MgGaB₂C₂ (space group Pmm2); PET-OMat-S (machine-learned potential) (remark: without LO-TO splitting); highest optical phonon frequency at Γ: 1300 cm⁻¹
HfSSe (space group P-3m1), at 4 GPa; LDA (remark: without LO-TO splitting); highest optical phonon frequency at Γ: 339 cm⁻¹
SnPtS₄ (space group P2/m); MACE-MPA-0+D3(BJ) (machine-learned potential) (remark: without LO-TO splitting); highest optical phonon frequency at Γ: 330 cm⁻¹
Ca₂LaFeO₆ (space group R-3); PET-OMat-S (machine-learned potential) (remark: without LO-TO splitting); highest optical phonon frequency at Γ: 543 cm⁻¹
ordered Cd₀.₅Hg₀.₅S (space group P3m1), under biaxial strain of +1.5% in the (0001) plane; Stillinger-Weber (force field) (remark: without LO-TO splitting); highest optical phonon frequency at Γ: 363 cm⁻¹
B2 TiRu; r²SCAN (remark: without LO-TO splitting); highest optical phonon frequency at Γ: 230 cm⁻¹
GaAlPSb (space group Pmm2), -2% biaxial strain in the (010) plane; PBEsol (remark: without LO-TO splitting); highest optical phonon frequency at Γ: 404 cm⁻¹
Ag₃SbO₃ (space group I-43m); SevenNet-l3i5 (machine-learned potential) (remark: without LO-TO splitting); highest optical phonon frequency at Γ: 595 cm⁻¹
BiCuSeO (space group P4/nmm), -3% biaxial strain in the (110) plane; PET-OMat-S (machine-learned potential) (remark: without LO-TO splitting); highest optical phonon frequency at Γ: 454 cm⁻¹
TiAsCl (space group P3m1), under biaxial strain of +1% in the (0001) plane; LDA (remark: without LO-TO splitting); highest optical phonon frequency at Γ: 327 cm⁻¹
YNi₂P₂C (space group I4/mmm); PET-OMat-S (machine-learned potential) (remark: without LO-TO splitting); highest optical phonon frequency at Γ: 1110 cm⁻¹
ordered Mg₀.₅Cd₀.₂₅Zn₀.₂₅O (space group P4/mmm), (100) biaxial strain, ε_∥ = -1.5%, ε_⊥ = 0; PBE (remark: without LO-TO splitting); highest optical phonon frequency at Γ: 583 cm⁻¹
TaAs (space group I41md), +0.8% biaxial strain in the (001) plane; PET-OMat-S (machine-learned potential) (remark: without LO-TO splitting); highest optical phonon frequency at Γ: 248 cm⁻¹ [measured: unstrained TaAs (non-centrosymmetric body-centred tetragonal, I41md): highest zone-centre phonon 260.9 cm⁻¹ (single crystal, 300 K, polarized Raman scattering)]
hafnium silicate (HfSiO₄) (space group I-4m2), lattice fixed to that of HfTiO₄; PBE (remark: without LO-TO splitting); highest optical phonon frequency at Γ: 660 cm⁻¹ [measured: unstrained HfSiO4 (I41/amd): highest zone-centre phonon 1022 cm⁻¹ (powder, Raman spectroscopy)]
Co₂GaAl₂ (space group P3m1); MACE-MPA-0 (machine-learned potential) (remark: without LO-TO splitting); highest optical phonon frequency at Γ: 331 cm⁻¹
Sr₂BiTaO₆ (space group Amm2); SevenNet-0 (machine-learned potential) (remark: without LO-TO splitting); highest optical phonon frequency at Γ: 803 cm⁻¹
rock-salt zinc telluride (space group Fm-3m), lattice fixed to that of MnTe; PBEsol (remark: without LO-TO splitting); highest optical phonon frequency at Γ: 101 cm⁻¹ [measured: unstrained ZnTe (zinc blende, F-43m): highest zone-centre phonon 177 cm⁻¹ (single crystal, 300 K, off-resonance Raman)]
K₂PtSeS (space group Pmmm), under biaxial strain of -1.6% in the (001) plane; LDA (remark: without LO-TO splitting); highest optical phonon frequency at Γ: 354 cm⁻¹
Al₂NP (space group P4/mmm); PBEsol (remark: without LO-TO splitting); highest optical phonon frequency at Γ: 546 cm⁻¹
AlZrCN (space group P4/mmm), under biaxial strain of +0.75% in the (001) plane; PBE (remark: without LO-TO splitting); highest optical phonon frequency at Γ: 596 cm⁻¹
sinoite (disilicon dinitride oxide), under biaxial strain of -1% in the (010) plane; PBEsol (remark: without LO-TO splitting); highest optical phonon frequency at Γ: 1066 cm⁻¹
LiNbO3-type magnesium metasilicate, (0001) biaxial strain, ε_∥ = +2.4%, ε_⊥ = 0; PBE (remark: without LO-TO splitting); highest optical phonon frequency at Γ: 761 cm⁻¹ [measured: unstrained MgSiO3 (R-3): highest zone-centre phonon 802 cm⁻¹ (powder, 293 K, Raman spectroscopy)]
half-Heusler titanium cobalt antimonide, pressure: 4 GPa; MACE-MPA-0 (machine-learned potential) (remark: without LO-TO splitting); highest optical phonon frequency at Γ: 242 cm⁻¹ [measured: TiCoSb (half-Heusler, F-43m) at ambient pressure: highest zone-centre phonon 264 cm⁻¹ (300 K, Raman spectroscopy)]
matlockite-type SrFBr, +5.4% shear deformation between [001] and [110]; PBEsol (remark: without LO-TO splitting); highest optical phonon frequency at Γ: 291 cm⁻¹
InCu7O4 (space group C2/m), +1.5% biaxial strain in the (001) plane; PBEsol (remark: without LO-TO splitting); highest optical phonon frequency at Γ: 649 cm⁻¹
zirconium germanate (ZrGeO₄) (space group P-4m2); PBEsol (remark: without LO-TO splitting); highest optical phonon frequency at Γ: 699 cm⁻¹ [measured: ZrGeO4 (I41/a): highest zone-centre phonon 802 cm⁻¹ (powder, Raman spectroscopy)]
ordered Cd₀.₅Hg₀.₅S₀.₅Te₀.₅ (space group P3m1); PET-OMat-S (machine-learned potential) (remark: without LO-TO splitting); highest optical phonon frequency at Γ: 241 cm⁻¹
ScSbO4 (space group Cmmm); PBE (remark: without LO-TO splitting); highest optical phonon frequency at Γ: 731 cm⁻¹
ordered Ga₀.₅Al₀.₅N (space group P3m1); PBEsol (remark: without LO-TO splitting); highest optical phonon frequency at Γ: 700 cm⁻¹
rock-salt ScSb (space group Fm-3m), -1% uniaxial strain along [001]; LDA (remark: without LO-TO splitting); highest optical phonon frequency at Γ: 242 cm⁻¹
NaLuS2 (space group R-3m), +3.6% shear strain between [1-100] and [11-20]; PBEsol+D3 (remark: without LO-TO splitting); highest optical phonon frequency at Γ: 294 cm⁻¹
rubidium telluride (Rb₂Te) (space group Fm-3m), lattice fixed to that of Rb₂Se; PET-MAD-S 1.6 (machine-learned potential) (remark: without LO-TO splitting); highest optical phonon frequency at Γ: 117 cm⁻¹